Task: estimate the MACE-MPA-0 (machine-learned potential) result for ScInTe₂ (space group P6₃/mmc).
Answer: polycrystalline shear modulus in the Voigt-Reuss-Hill approximation 19.13 GPa, Hill-averaged Young's modulus 46.81 GPa, c11 51.60 GPa, c12 15.44 GPa, c13 15.93 GPa and c33 56.29 GPa

Task: estimate the HSE06+D3(BJ) result for TiNbSe₄ (space group P2/m) (biaxially strained by +2% in the (001) plane, cell otherwise fixed) (remark: without LO-TO splitting).
Answer: top zone-centre optical mode 331 cm⁻¹

Q: What does r²SCAN give for Zn₂ZrN₂ (space group P3̄m1) (remark: without LO-TO splitting)?
A: The top zone-centre optical mode is 559 cm⁻¹.

Q: What does PBEsol give for Sr₂PdCu (space group R3m) (-3% (112̄0) biaxial strain) (remark: without LO-TO splitting)?
A: The top zone-centre optical mode is 210 cm⁻¹.

Q: What does r²SCAN give for In₃Al₂As₅ (space group R3m)?
A: The length of lattice vector a is 4.194 Å, the c is 51.52 Å, the crystal density is 4.906 g cm⁻³, the mean NN distance is 2.538 Å, the shortest Al–neighbor distance in the first coordination shell is 2.447 Å and the longest Al bond length in the first coordination shell is 2.533 Å.

Q: What does PBEsol give for Lu4Se5S (space group Pm)?
A: The lowest optical phonon frequency at Γ (imaginary shown as negative) is 41.59 cm⁻¹, the ⟨ε∞⟩ is 7.285 and the n∞ (orientational average) is 2.699.

Task: estimate the SevenNet-0+D3(BJ) (machine-learned potential) result for Sb4O2S2TeSe (space group Cm).
Answer: highest Γ-point phonon frequency of the simulation cell 552.6 cm⁻¹ and Sb₂OSSe–Sb₂OSTe mixing energy (C2/m endmembers as reference) 1.819 meV/atom

Q: What does r2SCAN-L give for W₅Mo (space group P4/mmm)?
A: The average DOS within approximately ±0.2 eV of the Fermi level is 0.470 states/eV per atom.

Task: estimate the PBEsol result for Cs₃RbPd₂Te₄ (space group C2) (at 1 GPa).
Answer: lowest optical phonon frequency at Γ (imaginary shown as negative) 36.40 cm⁻¹

Q: What does r²SCAN give for Sc₂GeTe (space group P6₃/mmc)?
A: The length of lattice vector a is 4.019 Å, the c is 13.38 Å, the crystal density is 5.146 g cm⁻³, the mean NN distance is 2.800 Å, the shortest Sc–neighbor distance in the first coordination shell is 2.733 Å and the longest Sc bond length in the first coordination shell is 3.001 Å.

Q: What does MACE-MPA-0 (machine-learned potential) give for RbCs₂TeH (space group P4/mmm)?
A: The c44 is 7.38 GPa, the Poisson's ratio (Hill) is 0.253, the polycrystalline P-wave velocity is 2.642 km/s, the polycrystalline transverse sound velocity is 1.518 km/s and the Debye temperature derived from elastic moduli is 147.2 K.

Q: What does HSE06 give for La₂CuNi₂ (space group Immm)?
A: The average DOS within approximately ±0.2 eV of the Fermi level is 0.609 states/eV per atom.

Task: estimate the PET-OMat-S (machine-learned potential) result for Sr₂Pt₂In (space group Immm).
Answer: cell volume per atom 25.8 Å³/atom
Experimentally, Sr2Pt2In (C2/c) has a volume of 24.86 Å³/atom (diffraction).

Q: What does PBEsol give for AgSbSe (space group Pmn21)?
A: The polycrystalline P-wave velocity is 3.393 km/s, the polycrystalline transverse sound velocity is 1.271 km/s and the Debye temperature derived from elastic moduli is 148.4 K.

Q: What does PBEsol give for BaPdAg2 (space group R-3m)?
A: The c13 is 17.70 GPa, the c33 is 75.02 GPa, the c44 is 8.87 GPa, the polarization-averaged intraband plasma energy is 4.578 eV, the ħω_p,ab is 5.153 eV and the ħω_p,c is 3.124 eV.

Task: estimate the r²SCAN result for Ru₂NiAl₃ (space group Cmmm).
Answer: bulk resistivity at room temperature 4.9 μΩ cm

Q: What does LDA give for Mg3NSb (space group Pm-3m)?
A: The cell volume per atom is 16.3 Å³/atom.

Q: What does HSE06 give for ScRh₂Ni (space group P4/mmm)?
A: The ΔHf is -0.63 eV/atom.

Task: estimate the r²SCAN result for Sn₃Pb₅O₁₂ (space group P1) (remark: doubtful).
Answer: ⟨ε∞⟩ 6.282 and n∞ (orientational average) 2.506

Task: estimate the r2SCAN+D3(BJ) result for SrCd₃Ga (space group I4mm).
Answer: ΔHf -0.33 eV/atom

Task: estimate the HISS result for Rb₂TeBr₄I₂ (space group I4/m).
Answer: cell volume per atom 39.5 Å³/atom

Task: estimate the HSE06 result for HfIn₆ (space group Fm3̄m).
Answer: calculated band gap 0.00 eV

Q: What does HISS+SOC give for SrPd (space group R3̄m) (in the unit cell of SrCu)?
A: The average DOS within approximately ±0.2 eV of the Fermi level is 0.563 states/eV per atom and the ⟨vF⟩ is 3.517 10⁵ m/s.

Task: estimate the HISS+SOC result for RbCsAg3AuP2 (space group Cm).
Answer: calculated band gap 1.67 eV

Q: What does r2SCAN+rVV10 give for Mg₂PtAuGa (space group C2/c)?
A: The average DOS within approximately ±0.4 eV of the Fermi level is 0.294 states/eV per atom.

Q: What does r2SCAN+SOC give for LaYCu2In6 (space group Amm2) (remark: doubtful: it includes the strain energy of another functional's geometry)?
A: The ΔHf is -0.42 eV/atom.

Task: estimate the TPSS result for magnesium boron nitride (Mg₃BN₃) (space group P4/mmm) (-1.5% (001) biaxial strain).
Answer: strain energy 4.584 meV/atom and average in-plane stress (tensile positive) -4.492 GPa

Task: estimate the optB88-vdW result for Nb₄Ni₄SiGe₃ (space group I4mm) (+1.5% strain applied along the [110] axis).
Answer: average DOS within approximately ±0.4 eV of the Fermi level 0.729 states/eV per atom

Task: estimate the rSCAN result for Ta3Ga (space group Pm-3n).
Answer: average DOS within approximately ±0.2 eV of the Fermi level 1.335 states/eV per atom

Q: What does r²SCAN give for magnesium oxide (MgO) (space group P4₂/mnm)?
A: The crystal density is 2.711 g cm⁻³, the mean NN distance is 1.951 Å, the length of lattice vector a is 5.498 Å, the c is 3.267 Å and the mean O–neighbor distance (4 nearest neighbors) is 1.973 Å.
When MgO (periclase, Fm-3m) is measured, the density is 3.58 g/cm³ (298 K).

Task: estimate the r²SCAN result for InGa₆P₇ (space group Imm2) (+0.8% (001) biaxial strain).
Answer: strain energy 1.160 meV/atom and average in-plane stress (tensile positive) 1.097 GPa

Q: What does HSE06 give for InGa₂AlAs₄ (space group P4̄m2)?
A: The calculated band gap is 1.27 eV.